DFT results

- Ni7Ge2Si2 (P3m1, #156): rSCAN calculated electronic band gap 0.00 eV
- V2CoGa (Immm, #71), +1.12% shear strain between [001] and [010]: DFT-r2SCAN density of electronic states g(E) within roughly 0.2 eV on either side of the Fermi level 0.914 states/eV per atom, mean Fermi speed 2.556 10⁵ m/s, strain-induced change in total energy 0.465 meV per atom, stress in shear 1.062 GPa
- Ba2Bi2O7 (C2/m, #12): DFT-HSE06 calculated min. direct gap 2.840 eV
- Mg2SrUO6 (R-3, #148): PBEsol+U+D4 cell volume per atom 13.7 Å³/atom
- β-SnSe (Cmcm, #63): M06-SX calculated electronic band gap 0.72 eV; vs experiment: SnSe (orthorhombic Pnma layered): band gap 0.94 eV (powder, 300 K, diffuse reflectance)
- IrNi7 (Fm-3m): OFR2 density of electronic states g(E) within roughly 0.2 eV on either side of the Fermi level 1.580 states/eV per atom, spin polarisation of the electronic states near the Fermi level -50.71 %, largest on-site spin moment 0.828 μ_B
- Ag7Ga (Fmmm, #69): DFT-HSE06 cell volume per atom 17.5 Å³/atom
- FeCu3Ni3 (R3m, #160): EAM (force field) bulk modulus B 141 GPa
- SnHgS2 (P3m1), at 2 GPa: SCAN orientationally averaged effective hole mass (harmonic average) 0.540 m₀
- MoSn3Se8 (P3m1, #156): DFT (LDA) (remark: doubtful: the average over energy may be far from the value at the Fermi level itself, and can even change the other way) density of electronic states g(E) within roughly 0.4 eV on either side of the Fermi level 0.328 states/eV per atom
- In2SnSTe2 (P3m1, #156): DFT-r2SCAN mass density 6.128 g/cm^3, mean nearest-neighbour (NN) spacing 2.963 Å, a 4.328 Å, cell parameter along the c axis 10.62 Å, average distance from the Sn site to its 6 nearest neighbors 3.049 Å
- DyPtPb (F-43m): MACE-MPA-0 (machine-learned potential) (remark: not the ground state) ΔH_f -0.85 eV atom⁻¹
- rhombohedral As2Te3, +2.25% biaxial strain in the (0001) plane: HSE06+D3 out-of-plane strain normal to (0001) -2.804 %
- NbGeSi2O8 (Pm, #6): DFT-r2SCAN average distance from the Nb site to its 6 nearest neighbors 2.030 Å
- Mn2FeZnC (P4/mmm, #123): PBEsol+DMFT largest screened d-shell local moment in the paramagnetic phase 1.937 μ_B, largest instantaneous d-shell magnetic moment 2.607 μ_B
- Co2AlSi2 (P-3m1), -3% biaxial strain in the (0001) plane, other dimensions held: WC density of electronic states g(E) within roughly 0.2 eV on either side of the Fermi level 0.260 states/eV per atom
- Ti8Mn3Ag (P4/mmm): DFT (LDA) ΔH_f -0.17 eV atom⁻¹
- HfTaZr2Ge2 (P4mm): DFT-r2SCAN bulk modulus B 139 GPa
- Ti4CuNi (P4/mmm, #123): DFT-PBEsol elastic stiffness constant C33 173.9 GPa, elastic stiffness constant C44 88.82 GPa, Poisson's ratio (Voigt–Reuss–Hill average) 0.314, longitudinal acoustic velocity (polycrystalline average) 6.150 km/s, S-wave velocity of the polycrystalline material 3.203 km/s, Debye temperature from elastic constants 437.7 K
- MnFe8Pt3Pd4 (P4mm, #99), on the lattice of MnFe8Co3Pd4: HSE12s (remark: doubtful: it relaxed to a cell whose proportions differ from the given one's by over 8%) calculated electronic band gap 0.00 eV
- Cu2HgGeS2Te2 (Fmm2, #42): optB88-vdW density of electronic states g(E) within roughly 0.2 eV on either side of the Fermi level 0.116 states/eV per atom
- RbScS2 (P63/mmc): revM06 calculated min. direct gap 5.067 eV
- MgCo6GaC2 (Fm-3m, #225), +3% uniaxial strain along [111], other dimensions held: DFT-PBEsol total magnetic moment per atom 0.10 Bohr magnetons per atom
- ScSiSe3 (P-31m, #162): PET-OMAD-S+D3(BJ) (machine-learned potential) ΔH_f -1.04 eV atom⁻¹